DFT results

When ordered MoS0.25Se0.25Te1.5 (Pm) is calculated with rev-vdW-DF2, the a-axis length is 5.987 Å, the lattice parameter b is 3.457 Å, the cell length c is 13.72 Å, the theoretical density is 7.370 g cm⁻³, the ⟨dNN⟩ is 2.639 Å and the lattice parameter β (conventional cell) is 90.01 deg. We ran rev-vdW-DF2 on PAsO4 (Pnma) and found that its electron band mass is 1.20 mₑ. We ran PET-MAD-S 1.6 (machine-learned potential) on RbAsTe2 (P4/mbm) and found that its Hill shear modulus is 7.55 GPa, its modulus of elasticity (Hill average) is 19.68 GPa, its elastic tensor component C11 is 20.14 GPa, its elastic tensor component C12 is 14.03 GPa, its elastic tensor component C13 is 7.67 GPa and its elastic tensor component C33 is 59.65 GPa. When a sheet of ordered InTe0.25Se0.5S0.25 is calculated with DFT-PBEsol, the electron band mass is 0.19 mₑ. When Zr3Si (P42/n) is calculated with DFT-PBEsol, the density of electronic states g(E) within roughly 0.4 eV on either side of the Fermi level is 0.970 states/eV per atom. When PdRhCo4Pt2 (P2/m) is calculated with DFT-PBEsol, the theoretical density is 13.57 g cm⁻³, the ⟨dNN⟩ is 2.593 Å, the a-axis length is 4.583 Å, the lattice parameter b is 2.643 Å, the cell length c is 8.575 Å and the lattice parameter β (conventional cell) is 100.2 deg. We ran DFT (LDA) on calcite-type FeBO3 (spins alternating (0001) planes) and found that its maximum local spin moment is 3.703 μ_B. In the lab, FeBO3 (R-3c) shows an ordered moment of 4.7 μB (for Fe, at 77 K). We ran DFT-r2SCAN on ScInAlN3 (P3m1) (P3m1 order with 17% unlike pairs) and found that its E_rel (reference: P-3m1 ordering, 33% unlike pairs) is -8.409 meV/atom. We ran DFT (LDA) on LiBe2SiGe (P4/nmm) (-1% biaxial strain in the (001) plane) and found that its strain energy per atom is 1.642 meV/atom and its half-trace of the in-plane stress tensor (compression negative) is -1.916 GPa. We ran DFT-PBEsol on Ag and found that its average volume per atom is 16.6 Å³/atom. Experiment gives it a volume of 17.06 Å³/atom (diffraction). We ran PBE+D3(BJ) on Bi2S3 (Pnma) (-2% uniaxial strain along [010]) and found that its average volume per atom is 24.1 Å³/atom. As measured, unstrained Bi2S3 (Pnma) has a volume of 24.91 Å³/atom (diffraction). We ran DFT (LDA) on paraelectric LiNbO3 (remark: doubtful: it includes the strain energy of another functional's geometry) and found that its enthalpy of formation is -2.92 eV per atom. In the lab, LiNbO3 (hexagonal, R3c) shows a formation enthalpy of -1365.2 kJ/mol, or -2.8299 eV/atom (298 K).